{"formula": "InGa2N2As", "sg": "P3m1", "case": "(11-20) surface, 5.3 Å film", "xc": "PBEsol", "E_vac − E_VBM [eV]": 4.97}
{"formula": "ZrPtGe", "sg": "Pnma, no. 62", "case": "(010) slab, t_film = 5.9 Å", "xc": "HSE06", "work function [eV]": 4.40}
{"formula": "MgPb3Sn2Te6", "sg": "P-1, no. 2", "case": "neutral tin-on-tellurium antisite (Sn_Te) (next to 2 Mg, 3 Pb and 1 Sn), 36 atoms/cell", "xc": "TASK", "calculated max. energy gap near EF [eV]": 1.010, "calculated E_gap (HOMO-LUMO) [eV]": 0.000}
{"formula": "UPb2", "sg": "Cmmm, no. 65", "xc": "HLE17", "electronic density of states near the Fermi level (within about 0.2 eV) [states/eV per atom]": 0.879, "spin polarisation near the Fermi level [%]": 41.88, "maximum spin magnetic moment on a single atom [μ_B]": 3.217}
{"formula": "Ta7Mo", "case": "(100) film, about 9 Å thick ({110} on the underlying cubic axes), with Cr for the outermost Mo", "xc": "HSE06", "work function [eV]": 4.83}
{"formula": "LaTa2Fe3", "sg": "P4/mmm, no. 123", "case": "(110) slab, t_film = 10.7 Å", "xc": "PET-OMat-S (machine-learned potential)", "surface energy [J/m²]": 1.56}
{"formula": "Zr3AlC2 MAX phase", "sg": "P63/mmc, no. 194", "xc": "TM", "electronic density of states near the Fermi level (within about 0.4 eV) [states/eV per atom]": 0.308}
{"formula": "K2PuCl6", "sg": "C2/m, no. 12", "xc": "PET-OMat-S (machine-learned potential)", "cell volume per atom [Å3/atom]": 33.9, "experiment": "volume 31.14 Å³/atom (diffraction)"}
{"formula": "Hf5Co2Pt", "sg": "Fmmm", "case": "Au substituting for Pt, 1 in 4", "xc": "HSE06", "remark": "doubtful: it relaxed to a cell whose proportions differ from the given one's by over 8%", "electronic density of states near the Fermi level (within about 0.4 eV) [states/eV per atom]": 0.714}
{"formula": "Bi4S3Se3", "sg": "Pmc21, no. 26", "case": "(110) slab, t_film = 7.8 Å", "xc": "HSEsol", "E_vac − E_VBM [eV]": 5.84}
{"formula": "Zr2Ta2MoC5", "sg": "C2/m, no. 12", "case": "phosphorus dopant on a carbon site (P_C) (next to 6 Ta), 1 out of 15", "xc": "BEEF-vdW", "electronic density of states near the Fermi level (within about 0.4 eV) [states/eV per atom]": 0.279}
{"formula": "zirconium germanate (ZrGeO4)", "sg": "I41/a, no. 88", "xc": "SCAN+rVV10", "calculated max. energy gap near EF [eV]": 4.515, "calculated E_gap (HOMO-LUMO) [eV]": 4.515}
{"formula": "Sc2Sn3Bi", "sg": "I41/amd, no. 141", "case": "antimony dopant on a tin site (Sb_Sn) (next to 2 Bi, 6 Sc and 4 Sn), 1 out of 12", "xc": "r2SCAN", "electronic density of states near the Fermi level (within about 0.4 eV) [states/eV per atom]": 0.428}
{"formula": "BiSbSe3", "sg": "Cm, no. 8", "xc": "r2SCAN", "remark": "doubtful: it includes the strain energy of another functional's geometry", "mixing enthalpy with respect to P-3m1 Bi2Se3 and P-3m1 Sb2Se3 [meV atom⁻¹]": -2.525}
{"formula": "rubidium (Rb)", "sg": "I4/mmm, no. 139", "case": "(001) slab, t_film = 5.3 Å", "xc": "LDA+SOC", "remark": "doubtful", "electronic density of states near the Fermi level (within about 0.2 eV) [states/eV per atom]": 1.360}
{"formula": "PdPt11Te6", "sg": "Cm", "case": "middle pair", "xc": "PBEsol", "electronic density of states near the Fermi level (within about 0.4 eV) [states/eV per atom]": 0.471}